First-principles data

| compound | space group | case | theory | theoretical electronic band gap [eV] | lab value |
|---|---|---|---|---|---|
| wurtzite-derived beta-copper(I) gallium oxide | - | uniaxial strain ∥ [001]: -0.8% | HSE06 | 1.30 | unstrained CuGaO2 (Pna21): band gap = 1.47 eV (powder, diffuse reflectance absorption edge) |
| AuZn$_2$Pb | P4/mmm, No. 123 | constrained to the AuZn$_2$Ga lattice | PBEsol+D3(BJ) | 0.00 | - |
| Al$_7$P$_6$Sb | Cm, No. 8 | - | HSE06 | 1.21 | - |
| C$_{20}$H$_{24}$N$_4$O$_{10}$ | P$\bar{1}$, No. 2 | - | evGW@r2SCAN | 5.12 | - |
| plumbic oxide | I4$_1$/amd, No. 141 | - | HSE06 | 0.61 | PbO2 (β, P42/mnm): optical gap = 1.7 eV |
| copper indium selenide | C2/m, No. 12 | P2/m ordered phase, 50% dissimilar pairs | r2SCAN | 0.00 | CuInSe2 (chalcopyrite, I-42d): band gap = 1.02 eV |
| Ga2O3 | Pnma | - | r2SCANh | 3.11 | Ga2O3 (C2/m): band gap = 4.9 eV (bulk) |
| HgMg$_4$Se$_2$Te$_3$ | R3m, No. 160 | uniaxial strain ∥ [11$\bar{2}$0]: +0.8% | LAK | 1.26 | - |
| MgCd$_2$SnO$_4$ | Imm2, No. 44 | at p = 20 GPa | HSE06 | 0.00 | - |
| CaCrCoC2 (calcium chromium cobalt carbide) | I-4m2 | - | PBEsol+SOC | 0.00 | - |
| AuPbBi | P3m1, No. 156 | - | MS0 | 0.00 | - |
| In$_7$PAs$_4$Sb$_2$ | R3m, No. 160 | - | HSE12s | 0.00 | - |
| ZrTiN$_2$ | C2, No. 5 | -1.5% (010) biaxial strain | HSE06 | 0.00 | - |
| Ti$_2$WAl$_2$ | C2/m, No. 12 | at p = 10 GPa | PBEsol | 0.00 | - |
| defect chalcopyrite manganese selenogallate | - | uniaxial strain ∥ [001]: +0.5% | PBEsol | 0.60 | unstrained MnGa2Se4 (I-4): band gap = 2.5 eV (single crystal, 298 K, optical absorption edge) |
| Mg2V2O7 | P-1 | +1% uniaxial strain along [010] | HISS | 5.39 | - |
| InGa$_7$Te$_3$Se$_5$ | P3m1, No. 156 | +3% (0001) biaxial strain | GW (G0W0@r2SCAN) | 0.78 | - |
| RbTiBr3 | P63/mmc | - | PBEsol+DMFT | 0.00 | - |
| BeSiN2 | P3m1 | - | PBEsol | 2.72 | - |
| C4H8N2OS | P21/c | - | sX-LDA | 3.80 | - |
| KBe4As3 | P4/mmm | - | r2SCANh | 1.22 | - |
| BaAg$_2$ | P6/mmm, No. 191 | - | MS2 | 0.00 | - |
| HfTiGe$_2$O$_8$ | Imm2, No. 44 | - | HSE06 | 3.46 | - |
| Ca2La2Pd2CuAg | Cm | at 1.5 GPa | HSE12s+SOC | 0.00 | - |
| CsCaClBr2 | Cmcm | - | r2SCAN | 5.17 | - |
| TiAl4 | I4/m | - | PBEsol+DMFT | 0.00 | - |
| La$_2$S$_2$Te | Immm, No. 71 | - | HSE06 | 2.75 | - |
| HfNi$_4$S$_4$ | I$\bar{4}$2m, No. 121 | +1% (110) biaxial strain | HSE06 | 0.00 | - |
| Mg$_4$Sn$_3$GeAs$_8$ | P1, No. 1 | uniaxial strain ∥ [001]: -1% | r2SCAN | 1.11 | - |
| PbMgSe2 | Pmmn | - | vdW-DF2 | 0.92 | - |
| C$_{12}$H$_{14}$N$_4$O$_6$Hg | P$\bar{1}$, No. 2 | constrained to the C$_{12}$H$_{14}$N$_4$O$_6$Zn lattice | evGW0@r2SCAN | 5.05 | - |
| CaInBr$_3$ | Pnma, No. 62 | - | HSE06@PBE | 3.20 | - |